First-principles data

With DFT (r2SCAN), we obtain for Ga2NbPO8 [P-4] an atomic volume of 18.0 Å³/atom.

Calculations on VNi [Pmma, no. 51] with DFT (r2SCAN) yield an atomic volume of 11.7 Å³/atom.

With PET-OMat-S (machine-learned potential), we obtain for Zr2Ni2Sn [P4_2/mnm, no. 136] an atomic volume of 17.2 Å³/atom. Experiment gives Zr2Ni2Sn (P4/mbm) a volume of 17.05 Å³/atom (diffraction).

Calculations on Sc3AgIn2 [P-3m1, no. 164] with PET-OMat-S (machine-learned potential) yield an atomic volume of 22.0 Å³/atom.

With PET-OMat-S (machine-learned potential), we obtain for Ag2ZnSiS4 [Pmn21] an atomic volume of 21.3 Å³/atom.

With DFT (PBEsol), we obtain for Ru2Si [C2/m, no. 12] an atomic volume of 12.8 Å³/atom.

With EAM (force field), we obtain for Co2Pt2NiAl [P4mm, no. 99] (remark: doubtful: it relaxed to a cell whose proportions differ from the given one's by over 8%) an atomic volume of 13.1 Å³/atom.

Calculations on Ta2TiNi3Al18 [C2, no. 5] with EAM (force field) yield an atomic volume of 16.0 Å³/atom.